DFT results

Ti-Co-Cu-Al compound TiCoCuAl (P4mm) / PBE / E_f: -0.35 eV/atom
antiperovskite Sr3PbO (Pm-3m) / MACE-MPA-0 (machine-learned potential) / bulk modulus B: 45 GPa
lanthanum manganese aluminum oxide La2MnAlO6 (P4/mmm), at a pressure of 2.5 GPa / PET-OMat-S (machine-learned potential) / average volume per atom: 11.5 A^3/atom
half-Heusler PdSbSc, biaxial ε_∥ = +1.5%, (110) plane / PBEsol / average volume per atom: 21.1 A^3/atom
As2Br2GaTa (Pm) / LDA (remark: doubtful: it includes the strain energy of another functional's geometry) / E_f: -0.56 eV/atom
tantalum tungsten molybdenum phosphide Ta2WMoP4 (Pmm2) / r2SCAN+rVV10 / electronic density of states near the Fermi level (within about 0.2 eV): 0.425 states/eV per atom
double perovskite Ba2MgO6W, +1.6% (001) biaxial strain, out-of-plane dimension fixed / optB88-vdW / energy difference ΔE with respect to the unstrained lattice: 6.320 meV/atom / average in-plane stress (tensile positive): 4.455 GPa
Th2Sn3Bi3 (R-3m) / r2SCAN / lattice parameter a: 6.869 angstrom / lattice constant c: 16.80 angstrom / density: 10.50 g/cm^3 / average nearest-neighbor distance ⟨d_NN⟩: 3.432 angstrom / minimum first-shell coordination distance d_min of Bi: 3.432 angstrom / maximum first-shell Bi–neighbour separation r_max: 3.435 angstrom
Nb2TiTaO8 (Cm) / r2SCAN / calculated bandgap: 0.00 eV
alpha-LiFeO2-type InLiO2, biaxial ε_∥ = +1.2%, (001) plane / PBE / lattice parameter a: 4.427 angstrom / lattice constant c: 9.330 angstrom / density: 5.584 g/cm^3 / average nearest-neighbor distance ⟨d_NN⟩: 2.196 angstrom / minimum first-shell coordination distance d_min of Li: 2.218 angstrom / maximum first-shell Li–neighbour separation r_max: 2.218 angstrom [experiment: unstrained InLiO2 (I41/amd): a = 4.312, c = 9.342 Å (single crystal, diffraction)]
ordered Hf0.5Zr0.5O2 (P-4m2), uniaxially strained by +2.4% along [001] / GW (G₀W₀@LDA) / calculated bandgap: 6.19 eV
O3-CoNaO2 (R-3m), uniaxially strained by +3% along [1-100] / PBEsol / average volume per atom: 9.4 A^3/atom
15R-CSi (R3m), +0.75% [0001]/[11-20] shear strain / PBEsol / average nearest-neighbor distance ⟨d_NN⟩: 1.884 angstrom / minimum first-shell coordination distance d_min of Si: 1.883 angstrom / maximum first-shell Si–neighbour separation r_max: 1.895 angstrom
Si2CN4 (Aea2), +3.6% biaxial strain in the (001) plane, other dimensions held / GFN1-xTB (tight binding) (remark: doubtful) / hole effective mass m_h* harmonically averaged over directions: 2.536 m_e
Nb-Co compound Nb7Co6 (R-3m), uniaxially strained by +0.5% along [0001] / PBEsol / lattice parameter a: 4.905 angstrom / lattice constant c: 25.87 angstrom / density: 9.277 g/cm^3 / average nearest-neighbor distance ⟨d_NN⟩: 2.519 angstrom / minimum first-shell coordination distance d_min of Nb: 2.494 angstrom / maximum first-shell Nb–neighbour separation r_max: 3.119 angstrom
cesium lanthanum titanium selenide CsLaTi2Se6 (P-6m2) / PBEsol / density: 5.834 g/cm^3 / average nearest-neighbor distance ⟨d_NN⟩: 2.716 angstrom / lattice parameter a: 6.886 angstrom / lattice constant c: 5.832 angstrom / mean distance between the titanium site and the 6 closest atoms: 2.537 angstrom
Ag-Pd-Au-In compound AgPd2AuIn2 (P3m1), biaxial ε_∥ = -0.8%, (11-20) plane / PBEsol / average volume per atom: 16.9 A^3/atom
magnesium hafnium oxide MgHfO3 (R3m) / r2SCAN / calculated bandgap: 2.46 eV
aluminum gallium nitride AlGa2N3 (Cm) / r2SCAN (remark: doubtful: it includes the strain energy of another functional's geometry) / total energy with respect to the Cc-ordered phase: 3.554 meV/atom
scandium zinc tin oxide Sc2ZnSnO6 (P-6m2) / MACE-MPA-0 (machine-learned potential) / E_f: -2.49 eV/atom
As2Ga3P (P3m1), biaxial ε_∥ = +1.5%, (0001) plane / PBE / energy difference ΔE with respect to the unstrained lattice: 4.794 meV/atom / average in-plane stress (tensile positive): 2.189 GPa
InGaS2, sheet, on the lattice of InGaSe2 / HSEsol (remark: doubtful) / E_vac − E_CBM: 4.68 eV
cadmium tin arsenide CdSnAs2 (R-3m) / SevenNet-l3i5 (machine-learned potential) / average volume per atom: 23.5 A^3/atom
Fe2O14P4Sr (P-1), FM state / LDA+U / highest spin magnetic moment among all atomic sites: 4.248 μ_B
C3GeSn4 (P-4m2) / PBEsol / lowest optical-branch frequency at the BZ center (negative for an imaginary mode): 48.76 cm⁻¹
Fe-Co-Pt compound Fe4Co3Pt (P4/mmm) / PET-OMat-S (machine-learned potential) / C44: 114.1 GPa
Hf3O8Si (Cmmm) / r2SCAN / calculated bandgap: 3.37 eV
ordered Ge0.125Si0.875 (Cm), at a pressure of 1.5 GPa / LDA / calculated E_g (direct): 0.833 eV
hexagonal-diamond Ge (P63/mmc) / SevenNet-l3i5 (machine-learned potential) / average volume per atom: 23.9 A^3/atom [experiment: Ge (Fd-3m): volume 22.63 Å³/atom (diffraction)]
N2SiZn (R3m), biaxial ε_∥ = -3%, (0001) plane / PBE (remark: doubtful) / total (electronic + ionic) dielectric constant: 10.5
alpha-NiS (P63/mmc), started as P-3m1 / PBEsol (remark: doubtful: it includes the strain energy of another functional's geometry) / E_f: -0.37 eV/atom [experiment: formation enthalpy -92.8 kJ/mol (NiAs type, 298 K)]
BP, sheet / LDA (VWN) / calculated E_g (direct): 0.828 eV